r2SCAN+rVV10 predicts that Na2IrO4 (Pbam) has an atomic volume of 11.8 Å³ per atom.
r2SCAN+rVV10 predicts that lithium iodide (LiI) (P$\bar{3}$m1, no. 164) has an atomic volume of 32.0 Å³ per atom. Experiment gives LiI (Fm-3m) a volume of 27.00 Å³/atom (diffraction).
a learned potential, quasi-harmonic to first order, on a structure that the potential relaxed and DFT didn't gives LaCeTeF4 (P63mc) an average linear thermal expansion coefficient at 300 K (machine-learning potential) of 13.1 ×10⁻⁶ K⁻¹, a mean α$_L$ (ML potential, 300–1000 K) of 14.0 ×10⁻⁶ K⁻¹, a Grüneisen parameter γ at 300 K (MLIP) of 1.78, an α$_V$ K$_T$ (300 K, ML potential) of 3.83 MPa/K, a linear thermal expansion coefficient along the a axis at 300 K from a machine-learning potential of 12.9 ×10⁻⁶ K⁻¹ and a coefficient of thermal expansion in the b direction at 300 K calculated with a machine learning interatomic potential of 12.9 ×10⁻⁶ K⁻¹.
r2SCAN+U gives CuCoFeO$_4$ (Imma, no. 74) an atomic volume of 10.4 Å³ per atom.
r²SCAN predicts that MgRh4Zn3 (P4/mmm) has a net magnetization of 0.00 μB per atom.
r2SCAN+rVV10 predicts that Hf$_2$TeBr$_6$ (P$\bar{1}$, no. 2) has a volumetric mass density of 5.57 g/cm^3, a decomposition energy (negative if stable) of 31 meV atom⁻¹ and a crystal binding energy relative to isolated atoms of 4.19 eV atom⁻¹.
r²SCAN predicts that Gd2NF2 (P-3m1) has a maximum on-site magnetic moment of 6.91 Bohr magnetons, a saturation magnetisation μ_0M_s of 0.00 T, a magnitude of the spin polarisation P at the Fermi energy of 0.0 % and a min(E$_{non}$-FM) − E$_{FM}$ of -6 meV per magnetic atom.
r2SCAN+U+rVV10 predicts that RhMo(OH)$_6$ (R3, no. 146) has a net magnetization of 0.00 μB per atom.